Simulation summary

compound & space group & system & method & remark & result & experimental value \\
\hline
tetragonal Cs$_{2}$CF$_{6}$ & P$\bar{4}$, no. 81 & - & HSE06 & - & computed energy gap 6.16 eV & - \\
NpSn3 & Pm-3m & - & r2SCAN & - & largest local moment 3.84 μ_B; μ$_{0M}$ 0.00 T; spin polarization ratio at the Fermi energy (absolute value) 0.0 %; E(lowest non-FM order) − E(FM) -124.8 meV per magnetic atom & ordered moment 0.3 μB (AuCu3 type, for Np, Mössbauer resonance) \\
LaRhSi & P4/nmm & - & PBE & - & formation energy from the elements -0.94 eV per atom & - \\
(101)-oriented tetragonal LaIr$_{2}$Al$_{2}$ surface & P4/nmm, no. 129 & - & PBE & - & γ$_{surf}$ 1.46 J/m² & - \\
rhombohedral LuCuO$_{2}$ & R$\bar{3}$m, no. 166 & - & HSE06 & - & computed energy gap 3.89 eV & - \\
hexagonal Ba$_{3}$Te$_{2}$O$_{9}$ & P6$_{3}$/mmc, no. 194 & - & r2SCAN & - & computed energy gap 3.40 eV & - \\
Li2SO4 & Cmcm & - & PET-MAD corrected by r2SCAN, by classical dynamics & perhaps an upper limit & log10 of the Li tracer diffusion coefficient (or its upper bound) at 600 K with 2% Li vacancies, from MD with a DFT-corrected potential -6.51 cm²/s & - \\
10 µm of 3C-SiC, doped to 3.5e15 cm⁻³ & - & - & Quantum ESPRESSO (PBE) & an upper limit & tunneling current density at breakdown (log10) -20 A/cm² & - \\
Sb in Ag at 415 °C and −1.4 GPa & - & - & our DFT code (LDA) & positive pressure is hydrostatic tension & activation barrier for impurity exchange with a neighbouring vacancy 0.556 eV; solute relaxation volume 7.70 Å3; activation energy E$_{a}$ of the impurity diffusion coefficient 1.71 eV; base-10 logarithm of the solute diffusivity D in cm²/s -14.44 & - \\
orthorhombic RhZnGa & Pnma, no. 62 & - & r2SCAN & - & volume per atom 13.9 Å³/atom & - \\
L12 ScIr$_{3}$ & Pm$\bar{3}$m, no. 221 & - & r2SCAN & - & volume per atom 15.0 Å³/atom & - \\
orthorhombic YAu & Cmcm, no. 63 & non-spin-polarized & r2SCAN+rVV10 & - & volume per atom 23.4 Å³/atom & YAu (Pm-3m): volume 22.54 Å³/atom (diffraction) \\
NaPdH & P4/mmm & (110) surface & r2SCAN & - & electron work function 3.23 eV & - \\
AcCuAlSi2 & I4mm & (100) surface & r2SCAN & - & γ$_{surf}$ 0.93 J/m² & - \\
4H-SiC grown at T = 1800 °C with anion share 1 and doped with Ga to 10^18.3 cm^-3 & - & - & HSE06 defect energies with PBEsol corrections in mass action & in holes, at the solubility limit & log10 of the doping limit per cubic centimeter 16.95 & - \\
orthorhombic Th$_{2}$Ru$_{2}$SnC & Immm, no. 71 & - & r2SCAN & - & magnetization M 0.00 μB per atom & - \\